{"compound": "clinopyroxene MgCaSi2O6", "method": "PBE0@PBE", "calculated Eg (direct) [eV]": 8.024}
{"compound": "rhombohedral AlBiSc2O6", "space_group": "#146", "method": "PBE", "calculated Eg (direct) [eV]": 3.044}
{"compound": "Ga6SbAs5", "space_group": "P3m1", "method": "PBE0", "remark": "doubtful: the step to a band edge, which was taken from another method's bands, may not hold here", "calculated Eg (direct) [eV]": 0.962}
{"compound": "half-Heusler SnPdHf", "method": "B3PW91", "calculated Eg (direct) [eV]": 2.196}
{"compound": "zinc blende GaN", "space_group": "#216", "system": "under uniaxial strain of +2.4% in the [001] direction, other dimensions fixed", "method": "LDA", "calculated Eg (direct) [eV]": 1.617, "lab value": "unstrained GaN (zincblende, F-43m): band gap 3.27 eV (direct)"}
{"compound": "Hf3ZrO8", "space_group": "Amm2", "system": "+2% uniaxial strain along [001]", "method": "GLLB-SC", "calculated Eg (direct) [eV]": 7.727}
{"compound": "CaCl2-type CaBr2", "space_group": "#58", "method": "PBE", "calculated Eg (direct) [eV]": 4.520}
{"compound": "trigonal In2LaN3", "space_group": "#164", "method": "HSE06", "calculated Eg (direct) [eV]": 1.831}
{"compound": "monoclinic VTaO5", "space_group": "#12", "method": "LDA", "calculated Eg (direct) [eV]": 1.618}
{"compound": "rhombohedral CdCs2S2O6", "space_group": "#166", "system": "under 1.5 GPa", "method": "HSE06@PBE", "calculated Eg (direct) [eV]": 5.271}
{"compound": "orthorhombic SbNbO4", "space_group": "#33", "method": "HSE06@PBE", "calculated Eg (direct) [eV]": 4.155, "lab value": "band gap 3.1 eV (powder, diffuse reflectance)"}
{"compound": "trigonal Se", "space_group": "#152", "system": "+1.5% (0001) biaxial strain, out-of-plane dimension fixed", "method": "SCAN", "calculated Eg (direct) [eV]": 0.817, "lab value": "unstrained Se (P3221): smallest direct gap 1.95 eV (at an unstated temperature)"}
{"compound": "cubic ordered Sn0.25Si0.75C", "space_group": "#215", "system": "uniaxial strain ε = -1% along [111]", "method": "GW (G0W0@PBE)", "calculated Eg (direct) [eV]": 2.425}
{"compound": "orthorhombic GeZnO2", "space_group": "#65", "method": "HSE06", "calculated Eg (direct) [eV]": 1.770}
{"compound": "orthorhombic Ga6NP5", "space_group": "#21", "method": "GLLB-SC", "calculated Eg (direct) [eV]": 1.474}
{"compound": "tetragonal Al2YLaO6", "space_group": "#121", "system": "in the unit cell of LaBiAl2O6", "method": "PBEsol", "calculated Eg (direct) [eV]": 3.584}
{"compound": "InBiSe2Te", "system": "2D slab", "method": "SCAN", "calculated Eg (direct) [eV]": 1.292}
{"compound": "orthorhombic Ti2SnBaO6", "space_group": "#25", "method": "PBEsol", "calculated Eg (direct) [eV]": 1.489}
{"compound": "Ga4Se3S", "space_group": "P3m1", "method": "r²SCAN", "calculated Eg (direct) [eV]": 1.450}
{"compound": "trigonal ordered Sc0.25In0.5Al0.25N", "space_group": "#156", "method": "PBEsol0", "calculated Eg (direct) [eV]": 2.588}
{"compound": "orthorhombic Na2GeO3", "space_group": "#36", "system": "+3% (001) biaxial strain", "method": "WC", "calculated Eg (direct) [eV]": 3.293}
{"compound": "Li2PbZrSe4", "space_group": "Pmm2", "system": "at 2 GPa", "method": "PBE", "remark": "doubtful: the gap is so narrow that the bands may be crossed or inverted", "calculated Eg (direct) [eV]": 0.270}
{"compound": "sodalite-type MgO", "method": "LDA", "calculated Eg (direct) [eV]": 2.874, "lab value": "MgO (magnesia, Fm-3m): band gap 7.8 eV"}
{"compound": "tetragonal Ti2PbBaO6", "space_group": "#123", "method": "LDA", "calculated Eg (direct) [eV]": 1.573}